First-principles data

CdPbSeTe (space group P3m1, #156) was studied in r²SCAN, where its calculated min. direct gap equals 1.391 eV.
Within B3LYP, zinc monoxide (space group F-43m, #216) is found to have a calculated min. direct gap of 2.433 eV. As measured, ZnO (F-43m) has a band gap of 3.27 eV (zinc blende).
Within HSE, MgAlPO5 (space group P21/c) (+1.12% shear strain between [010] and [001]) is found to have a calculated min. direct gap of 7.054 eV.
A sheet of Sn$_{5}$CdO$_{6}$ was studied in HSE06@PBE, where its calculated min. direct gap equals 2.384 eV.
ordered Sc$_{0.5}$In$_{0.5}$N (space group R-3m, #166) (+2% biaxial strain in the (0001) plane) was studied in GGA-PBE, where its calculated min. direct gap equals 1.969 eV.
Within PW91, aluminum orthoniobate (space group P-4m2, #115) is found to have a calculated min. direct gap of 2.230 eV.
ordered In$_{0.5}$Ga$_{0.5}$N (space group Cm, #8) (+1.6% uniaxial strain along [100]) was studied in PBE0@PBE, where its calculated min. direct gap equals 1.851 eV. In experiments on In0.5Ga0.5N (alloy, wurtzite, P63mc), the band gap is 1.75 eV (film, 295 K, optical absorption).
ordered Mg$_{0.4}$Cd$_{0.6}$O (space group Imm2, #44) was studied in HSE03, where its calculated min. direct gap equals 1.693 eV.
Within BLYP, CsPt2Se3 (space group R-3m) is found to have a calculated min. direct gap of 1.033 eV.
HfTiSi2O8 (space group I-4m2) was studied in HSE, where its calculated min. direct gap equals 4.380 eV.
Within HSE, ordered RbI$_{0.5}$Br$_{0.5}$ (space group P4/mmm, #123) is found to have a calculated min. direct gap of 4.450 eV.
Within GGA-PBE, cubic PMW (on the lattice of Ba2MgWO6) is found to have a calculated min. direct gap of 2.479 eV.
TiHfSr$_{3}$O$_{7}$ (space group I4mm, #107) (+1.5% uniaxial strain along [001]) was studied in GGA-PBE, where its calculated min. direct gap equals 2.185 eV.
SnTiPb$_{2}$O$_{6}$ (space group P4/mmm, #123) (at 5 GPa) was studied in DFT-LDA, where its calculated min. direct gap equals 1.807 eV.
Within HSE06@PBE, ordered In$_{0.5}$Al$_{0.5}$P$_{0.5}$As$_{0.5}$ (space group P3m1, #156) (+4.5% uniaxial strain along [11-20]) is found to have a calculated min. direct gap of 1.077 eV.
T-phase silver metaniobate was studied in DFT-LDA, where its calculated min. direct gap equals 0.813 eV. As measured, AgNbO3 (Pbcm) has a band gap of 2.8 eV (polycrystal, UV-vis absorption).
wurtzite boron monophosphide was studied in GGA-PBE, where its calculated min. direct gap equals 2.744 eV. Experimentally, BP (F-43m) has a smallest direct gap of 4.25 eV (film, photo- and electroreflectance).
ordered Ge$_{0.375}$Si$_{0.625}$ (space group P3m1, #156) was studied in r2SCAN+rVV10, where its calculated min. direct gap equals 0.561 eV.
A sheet of BiSbSe$_{3}$ was studied in HSE06@PBE, where its calculated min. direct gap equals 1.532 eV.
ordered Al$_{0.5}$In$_{0.5}$N (space group R-3m, #166) (+0.75% uniaxial strain along [0001]) was studied in GW (G0W0@PBEsol), where its calculated min. direct gap equals 3.475 eV. Experimentally, Al0.5In0.5N (alloy, wurtzite, P63mc) has an optical gap of 2.56 eV (film, sputtered on sapphire, degenerate n-type 10^20-10^21 cm-3, Burstein-Moss shifted).
MgZn3O4 (space group P3m1) was studied in HSE06@PBE, where its calculated min. direct gap equals 2.883 eV. In the lab, MgZn3O4 (alloy, P63mc) shows a band gap of 3.83 eV (film, optical absorption).
Within B3LYP, wurtzite indium monoantimonide is found to have a calculated min. direct gap of 0.405 eV. Experiment gives InSb (sphalerite, F-43m) a band gap of 0.17 eV (300 K, direct).
orthorhombic ZnSiN2 (space group Pna21) was studied in mBJ, where its calculated min. direct gap equals 4.755 eV.
In$_{6}$P$_{5}$As (space group P3m1, #156) was studied in revPBE+D3(BJ), where its calculated min. direct gap equals 0.414 eV.